formula, space group, functional, remark, result, expt.
Cu3N, Pm-3m, PBEsol, the highest polar mode's, transverse optical phonon frequency at the Γ point 672 1/cm, -
Bi6Cu3S10I, Pnma, r²SCAN, -, lattice parameter along the a axis 17.609 Å; c-axis length 27.484 Å, "a = 17.476, b = 4.008, c = 27.391 Å (296 K, diffraction, on the paper's own axes)"
B2 YMg, Pm-3m, r²SCAN, -, cell volume per atom 27.8 A^3/atom, volume 27.37 Å³/atom (diffraction)
HgCr2Se4, Fd-3m, PBEsol, -, enthalpy of formation -0.41 eV atom⁻¹, -
Ba4Ru3O10, Cmce, optB88-vdW, -, cell volume per atom 14.8 A^3/atom, -
KVO3, Pbcm, r2SCAN0, -, cell volume per atom 15.5 A^3/atom, volume 15.87 Å³/atom (diffraction)
KEuPSe4, P2_1/m, optB88-vdW, -, theoretical energy band gap 0.00 eV, band gap 1.88 eV
PrScO3, Pnma, PBE, -, enthalpy of formation -3.43 eV atom⁻¹, -
YNiSi3, Cmmm, r²SCAN, -, cohesive energy E_coh 5.26 eV atom⁻¹, -
Ca3WO6, P21/c, r2SCANh, -, lattice parameter along the a axis 5.519 Å; lattice parameter b 5.802 Å; c-axis length 9.678 Å; unit cell parameter beta 124.48 deg, "a = 5.546, b = 5.809 Å (powder X-ray diffraction, on the paper's own axes)"
FeSi2, Cmce, r2SCAN0, -, cell volume per atom 12.3 A^3/atom, volume 12.54 Å³/atom (diffraction)
Na2Ti6O13, C2/m, PBE, -, cell volume per atom 12.5 A^3/atom, volume 12.20 Å³/atom (diffraction)